rhombohedral SnHgPb2S4 (space group R-3m) | DFT-HSE06 | ρ: 7.294 g/cm³ | mean nearest-neighbor separation: 2.878 Å | lattice parameter along the a axis: 4.125 Å | cell length c: 39.95 Å | average distance from the Hg site to its 6 nearest neighbors: 2.802 Å
rhombohedral NbS2 (niobium disulfide) (space group R-3m) | GFN1-xTB (tight binding) | density of states N(E) averaged over approximately E_F ± 0.2 eV: 1.082 states/eV per atom | average band velocity magnitude at E_F: 1.957 10⁵ m/s
rhombohedral Rh3Te4 (space group R-3m) | OFR2 | computed band gap E_g: 0.0 eV; vs measured: Rh3Te4 (Cr3S4 type, C2/m): band gap = 0 eV (metallic, no gap)
TiBr2I2 (space group Cmmm), +5.4% shear strain between [001] and [100] | HSE06+D3 | computed band gap E_g: 1.3 eV
orthorhombic PtPd7Mo (space group Imm2) | DFT-r2SCAN | ρ: 12.78 g/cm³ | mean nearest-neighbor separation: 2.696 Å | lattice parameter along the a axis: 3.925 Å | unit-cell edge length b: 8.275 Å | cell length c: 8.288 Å | average distance from the Mo site to its 12 nearest neighbors: 2.727 Å
tetragonal Ga3AgAs2Te2 (space group P-4m2) | DFT-PBEsol | mean atomic volume: 26 Å3/atom
monoclinic Ga3Al3Ag8 (space group Pm), Pm-type order, 29% pairs of dissimilar atoms | DFT-r2SCAN | formation energy: 0.0 eV/atom
trigonal Ti2HfSSe5 (space group P3m1) | r²SCAN+D3(BJ) | density of states N(E) averaged over approximately E_F ± 0.2 eV: 0.155 states/eV per atom
triclinic PtNi3Pd8 (space group P1), uniaxial [100] strain of +1.6% | optPBE-vdW | computed band gap E_g: 0.0 eV
monoclinic Rb2Se5 (space group C2/m) | DFT-PBEsol | polycrystalline transverse sound velocity: 1.527 km s⁻¹ | Debye temperature from elastic wave velocities: 162.9 K
orthorhombic PtIr7 (space group Fmm2), uniaxial [001] strain of +3% | DFT-PBEsol | density of states N(E) averaged over approximately E_F ± 0.2 eV: 1.323 states/eV per atom | E_strained − E_unstrained: 17.75 meV atom⁻¹ | uniaxial stress (tension positive): 12.60 GPa
rhombohedral Ga3InN2As2 (space group R3m) | SevenNet-0 (machine-learned potential) | frequency of the lowest Γ-point optical mode (negative values denote imaginary frequencies): 23.00 1/cm
triclinic C14H16N2O6 (space group P-1), under 8 GPa | PET-MAD-S 1.6+D3(BJ) (machine-learned potential) | frequency of the lowest Γ-point optical mode (negative values denote imaginary frequencies): 120.9 1/cm
low cristobalite (silica) | DFT-HSE06 | computed band gap E_g: 7.4 eV; vs measured: SiO2 (phase not stated): band gap = 9.0 eV (indirect)
triclinic Ni2CrS4 (space group P-1), at the lattice parameters of CrV2S4 | DFT-PBEsol | net magnetic moment μ: 0.0 μB per atom
rhombohedral PtPd2CoTe6 (space group R-3), under 2 GPa | r²SCAN+rVV10 (remark: doubtful) | density of states N(E) averaged over approximately E_F ± 0.2 eV: 0.448 states/eV per atom
Sc4In3N7 (space group I4/mmm), +1% biaxial strain in the (001) plane | rSCAN | computed band gap E_g: 0.9 eV
trigonal FeCr2 (space group P-3m1) | AM05 | net magnetic moment μ: 0.7 μB per atom
monoclinic Ni2Co2Ti3ZrGe4 (space group Pm) | SOGGA11 | density of states N(E) averaged over approximately E_F ± 0.4 eV: 0.755 states/eV per atom
monoclinic BaSiSb2O8 (space group C2/m), at the lattice parameters of BaSiP2O8 | DFT-HSE06 | computed band gap E_g: 3.2 eV
rhombohedral CoAuS2 (space group R-3m) | DFT (LDA) | single-crystal elastic constant C33: 374.2 GPa | single-crystal elastic constant C44: 18.83 GPa | Poisson's ratio (Hill): 0.372 | polycrystalline longitudinal sound velocity: 4.738 km s⁻¹ | polycrystalline transverse sound velocity: 2.141 km s⁻¹ | Debye temperature from elastic wave velocities: 286.5 K
triclinic GaAlZn2Ag2Se6 (space group P1), uniaxial [010] strain of -1.5% | DFT-HSE06 | mean atomic volume: 24 Å3/atom
CaPb3 (space group Pm-3m) | DFT (LDA) | formation energy: -0.4 eV/atom
vacancy-ordered double perovskite Cs2SnCl6 (space group Fm-3m) | DFT-PBEsol | mean atomic volume: 31 Å3/atom; vs measured: volume = 30.77 Å³/atom (diffraction)
hexagonal GaRe2C (space group P63/mmc), under 2.5 GPa | DFT-r2SCAN | density of states N(E) averaged over approximately E_F ± 0.2 eV: 0.756 states/eV per atom
monoclinic GaAlTe2 (space group Cm) | r²SCAN+D3(BJ) | hole effective mass m_h* harmonically averaged over directions: 0.308 mₑ
monoclinic NiWO4 (nickel tungstate) (space group P2/c), uniaxial [010] strain of +3% | PET-OMat-S (machine-learned potential) | mean atomic volume: 11 Å3/atom; vs measured: unstrained NiWO4 (P2/c): volume = 10.65 Å³/atom (diffraction)
PuRh3 (space group Pm-3m), +3.6% biaxial strain in the (111) plane, other dimensions held | DFT-HSE06 | computed band gap E_g: 0.0 eV; vs measured: unstrained PuRh3 (AuCu3 type, Pm-3m): band gap = 0 eV (metallic, no gap)
fluorite-type magnesium fluoride | rVV10 | computed band gap E_g: 6.0 eV; vs measured: MgF2 (P42/mnm): optical gap = 11.8 eV (single crystal)
orthorhombic Os3O6Br5Cl (space group Fmm2) | rev-vdW-DF2 | density of states N(E) averaged over approximately E_F ± 0.4 eV: 0.684 states/eV per atom
orthorhombic SnCaSrO4 (space group Cmcm) | DFT-r2SCAN | mean atomic volume: 14 Å3/atom
tetragonal Ru2MoTi (space group P4/mmm), under biaxial strain of +0.8% in the (100) plane | TPSS (remark: doubtful: the average over energy may be far from the value at the Fermi level itself, and can even change the other way) | density of states N(E) averaged over approximately E_F ± 0.2 eV: 0.754 states/eV per atom